* ZnCuSrGe$_{2}$ (space group I$\bar{4}$m2): r2SCAN calculated energy band gap 0.00 eV
* C$_{12}$H$_{19}$N$_{3}$O$_{5}$ (space group C2): r2SCAN+rVV10 calculated energy band gap 3.92 eV
* Rb$_{2}$O$_{3}$H (space group Fmmm): HSE06 calculated energy band gap 2.53 eV
* SnPbAt$_{4}$ (space group P2/m): HSE06 calculated energy band gap 1.77 eV
* Ga$_{3}$Ni (space group Pnma): r2SCAN calculated energy band gap 0.00 eV
* V$_{2}$OF$_{7}$ (space group Pc): HSE06 calculated energy band gap 3.11 eV
* RuDyB$_{2}$ (space group Pnma): r2SCAN (remark: 4f levels left out) calculated energy band gap 0.00 eV
* C8H5BrN2S (space group P-1): HSE06 calculated energy band gap 3.28 eV
* Cu4TeSeS2 (space group I-4): HSE06 calculated energy band gap 0.00 eV
* Al$_{3}$Ir$_{2}$ (space group P$\bar{3}$m1): r2SCAN calculated energy band gap 0.00 eV
* ScZrCS (space group P-3m1): r2SCAN calculated energy band gap 0.00 eV
* Mn$_{5}$CuO$_{12}$ (space group C2/m): r2SCAN+U+rVV10 calculated energy band gap 0.46 eV
* NbTa$_{2}$Se$_{2}$S$_{4}$ (space group P3m1): HSE06 calculated energy band gap 0.00 eV
* Y$_{2}$SiO$_{5}$ (space group Pnma): HSE06 calculated energy band gap 6.07 eV [expt.: Y2SiO5 (C2/c): optical gap = 6.69 eV (8 K)]
* Cs2BaCu2Cl6 (space group C2/m): HSE06 calculated energy band gap 4.18 eV
* C$_{15}$H$_{18}$N$_{2}$O$_{2}$ (space group P1): HSE06 calculated energy band gap 3.60 eV
* Ba$_{8}$P$_{3}$NBr$_{4}$ (space group R$\bar{3}$m): HSE06 calculated energy band gap 1.78 eV
* CoYBN (space group P4/nmm): r2SCAN calculated energy band gap 0.00 eV
* BaHo2PdO5 (barium holmium palladium oxide) (space group P4/mbm): GW (G₀W₀@r2SCAN) (remark: 4f levels left out) calculated energy band gap 4.07 eV
* LiAc2SbO6 (space group C2/m): HSE06 calculated energy band gap 5.65 eV
* Li2MnUTe4 (space group P2/m): HSE06 calculated energy band gap 1.08 eV
* BaMg3GeN4 (space group Cm): HSE06 calculated energy band gap 2.72 eV
* SnCeNa$_{2}$Cl$_{8}$ (space group P2/m): r2SCAN+rVV10 calculated energy band gap 0.00 eV
* PaY$_{2}$Tl$_{3}$S$_{6}$ (space group C2/m): r2SCAN+rVV10 calculated energy band gap 0.00 eV
* Co$_{3}$NiMgO$_{8}$ (space group R$\bar{3}$m): r2SCAN+U calculated energy band gap 1.32 eV
* VFr$_{3}$Br$_{6}$ (space group R$\bar{3}$c): r2SCAN+U+rVV10 calculated energy band gap 1.55 eV
* RbNa2NbO4 (space group I-42m): HSE06 calculated energy band gap 5.74 eV
* GaSe$_{2}$ (space group P$\bar{1}$): HSE06 calculated energy band gap 1.34 eV
* IrLu$_{6}$O$_{12}$ (space group R$\bar{3}$): HSE06 calculated energy band gap 1.97 eV
* Ca$_{4}$SeS$_{3}$ (space group P2/c): HSE06 calculated energy band gap 3.25 eV
* YScGeO5 (space group C2/c): HSE06 calculated energy band gap 5.35 eV
* LaNiAuSn2 (space group P4/nmm): r2SCAN calculated energy band gap 0.00 eV